First-principles data

Within PET-OMat-S (machine-learned potential), GeSi3O8 (P3, no. 143) (+1% biaxial strain in the (10-10) plane) is found to have a volume per atom of 16.9 Å³/atom.

Within AM05, shandite-type Rh3Pb2S2 is found to have a volume per atom of 18.8 Å³/atom.

Within AM05, TiGe (F-43m, no. 216) is found to have a volume per atom of 24.1 Å³/atom.

Sc2TaVO8 (I-4, no. 82) (-1% biaxial strain in the (001) plane) was studied in MACE-MPA-0 (machine-learned potential), where its volume per atom equals 11.1 Å³/atom.

Within rVV10, MgGe2ZrO5 (P3m1, no. 156) (+0.75% biaxial strain in the (0001) plane) is found to have a volume per atom of 15.5 Å³/atom.

Within PBEsol, GaBSb2 (P-4m2, no. 115) is found to have a volume per atom of 22.9 Å³/atom.

Within PET-MAD-S 1.6 (machine-learned potential), La2PbHfO6 (R-3, no. 148) (+1.5% biaxial strain in the (0001) plane) is found to have a volume per atom of 16.4 Å³/atom.

YLu2ScO6 (R3, no. 146) (-0.5% biaxial strain in the (11-20) plane) was studied in r²SCAN, where its volume per atom equals 14.2 Å³/atom.

Within PBEsol, LaLuN2 (P4/mmm, no. 123) is found to have a volume per atom of 15.8 Å³/atom.

Within MACE-MPA-0 (machine-learned potential), NbMoPt4Si6 (Pm) (-1% uniaxial strain along [010]) is found to have a volume per atom of 15.0 Å³/atom.

cubic GaN (at 3 GPa) was studied in optB88-vdW, where its volume per atom equals 11.7 Å³/atom. Experimentally, GaN (P63mc) at ambient pressure has a volume of 11.52 Å³/atom (diffraction).

AlTaO4 (Cmc2_1, no. 36) was studied in r²SCAN, where its volume per atom equals 11.9 Å³/atom. As measured, AlTaO4 (C2/m) has a volume of 11.73 Å³/atom (diffraction).

TaNbTiN3 (P-6m2, no. 187) (-1% uniaxial strain along [11-20]) was studied in PET-OMat-S (machine-learned potential), where its volume per atom equals 10.4 Å³/atom.

Ag6GeCrS8 (Pm) (-1% biaxial strain in the (010) plane) was studied in PBEsol, where its volume per atom equals 21.0 Å³/atom.

Within PBEsol, Sc3GaAl2N6 (Amm2, no. 38) (+2.4% biaxial strain in the (100) plane) is found to have a volume per atom of 12.1 Å³/atom.

Within PBE, Ni2MoWSi8 (C222, no. 21) is found to have a volume per atom of 13.3 Å³/atom.